Simulation summary

formula  symmetry  system  experiment  theory  remark  result
Ca₃WO₆  R3̄, No. 148  -  Ca3WO6 (P21/c): volume 12.91 Å³/atom (diffraction)  DFT (r2SCAN)  -  atomic volume 13.9 Å³/atom
CaPbF₄  I4₁/amd, No. 141  -  -  DFT (r2SCAN)  -  atomic volume 15.3 Å³/atom
MgCrO₄  Cmcm, No. 63  -  volume 11.78 Å³/atom (diffraction)  DFT (r2SCAN)  -  atomic volume 12.1 Å³/atom
AgBiTe2  R-3m  -  AgBiTe2 (P-3m1): volume 29.89 Å³/atom (diffraction)  DFT (r2SCAN)  -  atomic volume 29.6 Å³/atom
SmIr  Pm-3m  -  -  DFT (r2SCAN)  4f moments left out; the magnetic order is undecided  magnetic moment per atom 0.00 μB per atom
PbEu₃Te₄  Pmmm, No. 47  -  -  r2SCAN+rVV10  -  E_f -1.59 eV atom⁻¹
BaRhO₃  P6₃/mmc, No. 194  -  -  DFT (r2SCAN)  the magnetic order is undecided  magnetic moment per atom 0.10 μB per atom
Sr₂AuO₂I  R3̄m, No. 166  -  -  r2SCAN+rVV10  -  atomic volume 24.4 Å³/atom
CsCoFeO₄  I4̄, No. 82  -  -  hybrid DFT (HSE06)  -  maximum magnetic moment on an individual atom 3.59 μB; Js 0.00 T
B2 PdCu  Pm3̄m, No. 221  -  formation enthalpy -25.3 kJ/mol, or -0.131 eV/atom  DFT (r2SCAN)  -  E_f -0.12 eV atom⁻¹
LiNi₃AlO₅  C2/m, No. 12  -  -  r2SCAN+U  -  E_f -1.93 eV atom⁻¹
NaRu₄P₄  Cmmm, No. 65  -  -  r2SCAN+rVV10  -  atomic volume 16.2 Å³/atom
LiAu₂  Fd3̄m, No. 227  -  -  DFT (r2SCAN)  -  theoretical band-gap energy 0.00 eV
A15 Ta₃Au  -  -  -  DFT (PBE)  -  bulk modulus B0 200 GPa
PdICl  Pc, No. 7  -  -  r2SCAN+rVV10  -  crystallographic density Dx 5.54 g/cc; decomposition energy ΔEd (compound minus competing phases) 30 meV/atom; cohesive energy Ec 2.87 eV atom⁻¹
Gd₃CrO₅Te  P4mm, No. 99  -  -  r2SCAN+U  -  maximum magnetic moment on an individual atom 6.93 μB; Js 0.00 T; energy gain of the FM state over the most stable alternative spin configuration -18 meV per magnetic atom
Ca₂HgO₃  R3̄m, No. 166  -  -  DFT (r2SCAN)  -  crystallographic density Dx 5.74 g/cc; decomposition energy ΔEd (compound minus competing phases) 11 meV/atom; cohesive energy Ec 4.53 eV atom⁻¹
Y(OH)2F  P-1  -  -  r2SCAN+rVV10  -  crystallographic density Dx 4.04 g/cc; decomposition energy ΔEd (compound minus competing phases) 33 meV/atom; cohesive energy Ec 5.26 eV atom⁻¹
CsPaSe₃  P6₃/mmc, No. 194  -  -  r2SCAN+rVV10  -  crystallographic density Dx 5.65 g/cc; decomposition energy ΔEd (compound minus competing phases) 16 meV/atom; cohesive energy Ec 4.77 eV atom⁻¹
TaPt  P4/mmm, No. 123  -  -  DFT (PBE)  -  crystallographic density Dx 19.00 g/cc; cohesive energy Ec 7.48 eV atom⁻¹; DOS at EF 0.57 per eV per atom
CsCaAlF₆  F4̄3m, No. 216  -  -  DFT (r2SCAN)  -  crystallographic density Dx 3.64 g/cc; decomposition energy ΔEd (compound minus competing phases) 78 meV/atom; cohesive energy Ec 5.07 eV atom⁻¹
PdIrF₈  P42₁2, No. 90  -  -  DFT (PBE)  -  crystallographic density Dx 3.55 g/cc; decomposition energy ΔEd (compound minus competing phases) 6 meV/atom; cohesive energy Ec 3.41 eV atom⁻¹; DOS at EF 0.90 per eV per atom
PdSeS  P2₁/c, No. 14  -  -  r2SCAN+rVV10  -  crystallographic density Dx 5.82 g/cc; decomposition energy ΔEd (compound minus competing phases) 22 meV/atom; cohesive energy Ec 3.72 eV atom⁻¹
K₂NaIF₂  P4/mmm, No. 123  compare: mixture  -  LDA against the same mixture  -  LDA energy relative to the mixture of competing phases 17 meV/atom